Calculated properties

NbVReMoB4 (Amm2), 2 + 2 superlattice by PET-OMAD-S (machine-learned potential) -> bulk elastic modulus 274 GPa
Zn2Cu2Ge (P-3m1, No. 164) by MACE-MPA-0 (machine-learned potential) -> elastic constant C44 29.76 GPa, highest zone-center phonon frequency of the computed cell 204.2 cm^-1, Hill-averaged Poisson ratio 0.362, polycrystalline longitudinal sound velocity 4.109 km s⁻¹, polycrystalline shear wave velocity 1.912 km s⁻¹, θD^el 259.0 K
FeMn3Ta4 (Pmmm, No. 47) by PBEsol -> formation energy -0.2 eV atom⁻¹
YPdAsP (P4/nmm) by PBEsol+SOC -> calculated band gap 0.0 eV
La2NiPtCu4 (Pm), 1 + 1 superlattice by r2SCAN -> mean interatomic distance between nickel and its 10 nearest neighbouring atoms 2.730 Å, mean interatomic distance between platinum and its 10 nearest neighbouring atoms 2.789 Å
PtNiTi6 (Pm-3, No. 200), superlattice period 1 + 1 by HSE06 (remark: doubtful: it includes the strain energy of another functional's geometry) -> formation energy -0.4 eV atom⁻¹
SnMg2SrGe (I4mm, No. 107), superlattice period 3 + 3 by PBEsol -> DOS within ~0.4 eV of EF 0.364 states/eV per atom
PbSnPd6 (Fm-3m, No. 225), superlattice period 1 + 1 by LAK (remark: doubtful: the k-mesh, or the interpolation on it, may be too coarse) -> DOS within ~0.4 eV of EF 0.374 states/eV per atom
ordered K0.5Na0.5CuTe (P-3m1, No. 164) by PET-OMAD-S (machine-learned potential) -> elastic constant C44 12.44 GPa, Hill-averaged Poisson ratio 0.244, polycrystalline longitudinal sound velocity 3.489 km s⁻¹, polycrystalline shear wave velocity 2.031 km s⁻¹, θD^el 227.5 K
TmCd3 (Pm-3m) by CHGNet 0.3.0 (machine-learned potential) -> atomic volume 24 Å^3/atom [measured: TmCd3 (Cmcm): volume = 22.60 Å³/atom (diffraction)]
ZrHfMg (P2/m, No. 10), superlattice period 1 + 1 by r2SCAN -> calculated density 7.068 g cm⁻³, average nearest-neighbour interatomic distance 3.103 Å, unit-cell parameter a 5.572 Å, cell length b 3.214 Å, c-axis lattice parameter 7.933 Å, lattice parameter β (conventional cell) 103.5 degrees
In4AlBP2Bi4 (C222, No. 21), superlattice period 1 + 1 by vdW-DF-cx -> DOS within ~0.4 eV of EF 0.126 states/eV per atom
RhMo3 (Pm-3n, No. 223) by PET-MAD-S 1.6 (machine-learned potential) -> atomic volume 15 Å^3/atom
RuOsN4 (Pmn2_1, No. 31), superlattice period 2 + 2 by PBEsol -> θD^el 709.1 K
PbInNi4La2 (Pmm2, No. 25), superlattice period 1 + 1 by r2SCAN -> atomic volume 20 Å^3/atom
ZnSbP (R3m, No. 160) by HSE06 -> DOS within ~0.4 eV of EF 0.264 states/eV per atom